Simulation summary

Task: estimate the GGA-PBEsol result for TiVSi4 in Amm2 (under biaxial strain of -1.2% in the (010) plane) (remark: doubtful: the k-mesh, or the interpolation on it, may be too coarse).
Answer: electronic density of states near the Fermi level (within about 0.2 eV) 0.512 states/eV per atom

Q: What does RPBE give for NaCl-type erbium antimonide (under biaxial strain of -2% in the (111) plane)?
A: The electronic density of states near the Fermi level (within about 0.2 eV) is 4.076 states/eV per atom, the Fermi velocity averaged over the Fermi surface is 0.643 10⁵ m/s, the spin polarisation near the Fermi level is -93.28 % and the maximum atom-resolved spin moment is 2.698 μB.
Measurements on unstrained ErSb (Fm-3m) find an ordered moment of 7 μB (powder, for Er, neutron diffraction).

Q: What does GGA-PBEsol give for NaLaMn2O6 in P4/mmm (under uniaxial strain of +1.6% in the [110] direction) (remark: not the ground state; doubtful)?
A: The electronic density of states near the Fermi level (within about 0.2 eV) is 0.179 states/eV per atom and the spin polarisation near the Fermi level is 98.96 %.

Task: estimate the LDA result for a sheet of WHfSTe3 (with the lattice vectors of WMoSTe3).
Answer: electronic density of states near the Fermi level (within about 0.2 eV) 0.607 states/eV per atom

Q: What does PBE+rVV10L give for NiAl7 in Cmmm (under uniaxial strain of -1% in the [100] direction)?
A: The electronic density of states near the Fermi level (within about 0.2 eV) is 0.387 states/eV per atom.

Task: estimate the WC result for TaNbCN in R3m.
Answer: electronic density of states near the Fermi level (within about 0.2 eV) 0.301 states/eV per atom and Fermi velocity averaged over the Fermi surface 7.897 10⁵ m/s

Q: What does r²SCAN give for PtRh3CuAl3 in P4mm?
A: The electronic density of states near the Fermi level (within about 0.2 eV) is 0.224 states/eV per atom.

Task: estimate the GGA-PBEsol result for MoWCo4 in F-43m.
Answer: electronic density of states near the Fermi level (within about 0.2 eV) 1.682 states/eV per atom, spin polarisation near the Fermi level -12.04 % and maximum atom-resolved spin moment 0.357 μB